Experimentally, unstrained PbFCl (P4/nmm) has a = 4.11, c = 7.246 Å. Experimentally, unstrained PbFCl (matlockite, P4/nmm) has a density of 7.05 g/cm³. With DFT-PBEsol, we obtain for matlockite (PbFCl) (under uniaxial strain of -3% in the [001] direction) an a of 4.113 Å, a cell parameter along the c axis of 6.978 Å, a crystallographic density D_x of 7.360 g/cm³, a mean NN distance of 2.702 Å, a shortest center-to-vertex distance in the Pb coordination polyhedron of 2.519 Å and a largest Pb–ligand distance in the first coordination shell of 2.519 Å.
As measured, MoAl3 (phase not stated) has a band gap of 0 eV (metallic, no gap). With RPBE+SOC, we obtain for MoAl3 (I4/mmm) a theoretical electronic band gap of 0.0 eV.